{"compound": "TiAl", "space_group": "No. 187", "system": "(0001)-plane biaxial strain: -1%", "method": "EAM (force field)", "remark": "without LO-TO splitting", "highest zone-center phonon [cm-1]": 413}
{"compound": "TlIn2P3", "space_group": "No. 156", "system": "uniaxial strain ∥ [1-100]: +1.5%", "method": "PBEsol", "lowest optical phonon at the zone centre (negative if imaginary) [cm⁻¹]": 37.40}
{"compound": "YAlGa6N8", "space_group": "No. 12", "method": "SevenNet-0 (machine-learned potential)", "remark": "without LO-TO splitting", "highest zone-center phonon [cm-1]": 665}
{"compound": "ZrSe2", "system": "2D sheet", "method": "PBEsol", "lattice constant a [Å]": 3.734, "mean distance to the nearest neighbour [Å]": 2.673, "height between the outermost atoms [Å]": 3.160}
{"compound": "zincblende ZnS", "space_group": "No. 216", "method": "PBE+D3(BJ)", "volume [Å³/atom]": 19.4, "measured": "volume = 19.09 Å³/atom (diffraction)"}
{"compound": "Ta2TiVC4", "space_group": "No. 10", "system": "(001)-plane biaxial strain: +1%", "method": "MACE-MPA-0 (machine-learned potential)", "volume [Å³/atom]": 10.5}
{"compound": "TaW2MoS8", "space_group": "Pmm2", "system": "-3% uniaxial strain along [100], other dimensions held", "method": "r²SCAN+rVV10", "density of states within about 0.4 eV of the Fermi level [states/eV per atom]": 0.254, "energy relative to the unstrained cell [meV/atom]": 13.43, "uniaxial stress, positive in tension [GPa]": -7.918}
{"compound": "Sn4SeTe3", "space_group": "P4/mmm", "system": "on the lattice of Pb4SeTe3", "method": "PBEsol", "bulk modulus [GPa]": 34}